Fe$_6$In$_6$Mg (P6/mmm, no. 191) by PBE => largest single-site spin moment (m$_{max}$) 2.280 μ_B
Li4Ti5Fe3O16 (Cm) by r2SCAN => largest single-site spin moment (m$_{max}$) 4.070 μ_B
NaCo4BiO7 (Cmc21) by PBE+U => largest single-site spin moment (m$_{max}$) 2.650 μ_B
hübnerite (MnO$_4$W), ↑↓↑↓ spin stacking of (100) planes by HSE06 => largest single-site spin moment (m$_{max}$) 4.481 μ_B; vs experiment: MnO4W (P2/c): ordered moment 4.6 μB (for Mn, at a low temperature, by neutron powder diffraction, on a polycrystal)
YV8Ni4 (I4/mmm) by PBE => largest single-site spin moment (m$_{max}$) 0.000 μ_B
low-temperature 4H-MnO$_3$Sr, under biaxial strain of +3% in the (001) plane, other dimensions fixed by PBEsol (remark: not the ground state) => largest single-site spin moment (m$_{max}$) 2.687 μ_B, average in-plane stress (tensile positive) 7.967 GPa; vs experiment: MnO3Sr (C2221): ordered moment 2.27 μB (for Mn, at a low temperature, by neutron diffraction, on a powder)
S$_2$Se$_2$SnV (P3m1, no. 156) by PBE+D3(BJ) => largest single-site spin moment (m$_{max}$) 1.136 μ_B
Au$_2$F$_8$Mn (P2$_1$/c, no. 14) by PBE+U => largest single-site spin moment (m$_{max}$) 4.630 μ_B
AgO$_6$SrV$_2$ (Cmmm, no. 65) by r2SCAN => largest single-site spin moment (m$_{max}$) 0.630 μ_B
Hf$_2$O$_8$TiV (C2/m, no. 12) by PBE => largest single-site spin moment (m$_{max}$) 0.786 μ_B
CeRuPO (P4/nmm), at 15 GPa by LDA => largest single-site spin moment (m$_{max}$) 0.180 μ_B
InMnO$_3$ (R3, no. 146), under an applied pressure of 4 GPa by PBE => largest single-site spin moment (m$_{max}$) 4.237 μ_B; vs experiment: InMnO3 (hexagonal manganite, P63cm) at ambient pressure: ordered moment 3.25 μB (for Mn, 1.5 K, neutron powder diffraction)
FeLa$_2$O$_6$Sc (P4/mmm, no. 123), under an applied pressure of 3 GPa by LDA (remark: doubtful) => largest single-site spin moment (m$_{max}$) 1.984 μ_B
MnNiTi2O6 (R3), +1.12% shear strain between [11-20] and [0001] by PBE => largest single-site spin moment (m$_{max}$) 4.225 μ_B, E$_{strained}$ − E$_{unstrained}$ 0.251 meV per atom, shear stress component 0.678 GPa
As$_2$CdFeNa$_2$ (P-4m2, no. 115), ↑↓↑↓ spin stacking of (100) planes by PBE => largest single-site spin moment (m$_{max}$) 2.978 μ_B
MgVO3 (Cmcm) by PBEsol => largest single-site spin moment (m$_{max}$) 0.992 μ_B